In the lab, Be3Al2Si6O18 (P6/mcc) shows a bulk modulus of 176.57 GPa (beryl, single crystal, 298 K, adiabatic, sample of density 2.724 g/cm3, Hill average from single-crystal elastic constants, ultrasonic pulse). We ran rev-vdW-DF2 on Be3Al2Si6O18 (space group P6/mcc) and found that its bulk elastic modulus is 173 GPa.
As measured, TbVO4 (I41/amd) has a bulk modulus of 122 GPa (zircon, powder, 300 K, high-pressure synchrotron XRD). We ran optB88-vdW on tetragonal terbium vanadium oxide TbVO$_4$ (space group #141) and found that its bulk elastic modulus is 137 GPa.
Experimentally, LiCoO2 (R-3m) has a bulk modulus of 149 GPa. We ran revPBE+D3 on layered LiCoO2 (space group R-3m) and found that its bulk elastic modulus is 158 GPa.
As measured, Hf2SnC (P63/mmc) has a bulk modulus of 169 GPa (MAX phase). We ran BLYP on Hf2SnC MAX phase (space group P63/mmc) and found that its bulk elastic modulus is 123 GPa.
In the lab, OsB2 (Pmmn) shows a bulk modulus of 343 GPa (equation of state). When orthorhombic OsB$_2$ is calculated with revPBE+D3, the bulk elastic modulus is 334 GPa.
Experimentally, ZrO2 (P21/c) has a bulk modulus of 187 GPa (single crystal, average of single-crystal elastic constants from Brillouin scattering). We ran r2SCAN+rVV10, Reuss's bound, as under hydrostatic pressure on monoclinic ZrO$_2$ (space group #14) and found that its bulk elastic modulus is 148 GPa.
When LiSrAlF$_6$ (LiSAF) is calculated with r2SCAN, the bulk elastic modulus is 66 GPa.
We ran rVV10 on orthorhombic cadmium antimonide CdSb (space group #61) and found that its bulk elastic modulus is 40 GPa.
Measurements on Pd (Fm-3m) find a bulk modulus of 180.8 GPa (298 K, isothermal). When fcc Pd is calculated with vdW-DF2, the bulk elastic modulus is 118 GPa.
Experimentally, Cd2SiO4 (Fddd) has a bulk modulus of 119.5 GPa (thenardite structure, high-pressure structure refinement). When orthorhombic Cd$_2$SiO$_4$ (space group #70) is calculated with PBE, the bulk elastic modulus is 109 GPa.
In the lab, HoVO4 (I41/amd) shows a bulk modulus of 143 GPa (powder, high-pressure X-ray diffraction in argon). We ran revPBE on HoVO4 (space group I41/amd) and found that its bulk elastic modulus is 121 GPa.
As measured, AlN (P63mc) has a bulk modulus of 211 GPa. When 2H-AlN is calculated with rev-vdW-DF2, the bulk elastic modulus is 198 GPa.
In experiments on NaBrO3 (P213), the bulk modulus is 30.8 GPa (298 K, adiabatic). When NaBrO₃ (space group P2₁3) is calculated with BLYP, the bulk elastic modulus is 23 GPa.
In the lab, CsF (Fm-3m) shows a bulk modulus of 23.89 GPa (NaCl structure, 298 K, from single-crystal elastic constants). We ran r2SCAN, Reuss's bound at 300 K on rock-salt CsF and found that its bulk elastic modulus is 22 GPa.
As measured, Ta4AlC3 (P63/mmc) has a bulk modulus of 261 GPa (powder, anvil cell compression). When Ta$_4$AlC$_3$ MAX phase is calculated with r2SCAN+D4, the bulk elastic modulus is 254 GPa.
When GdAl2 (Fd-3m) is measured, the bulk modulus is 80 GPa. When cubic Laves phase GdAl$_2$ is calculated with r2SCAN+rVV10, the bulk elastic modulus is 83 GPa.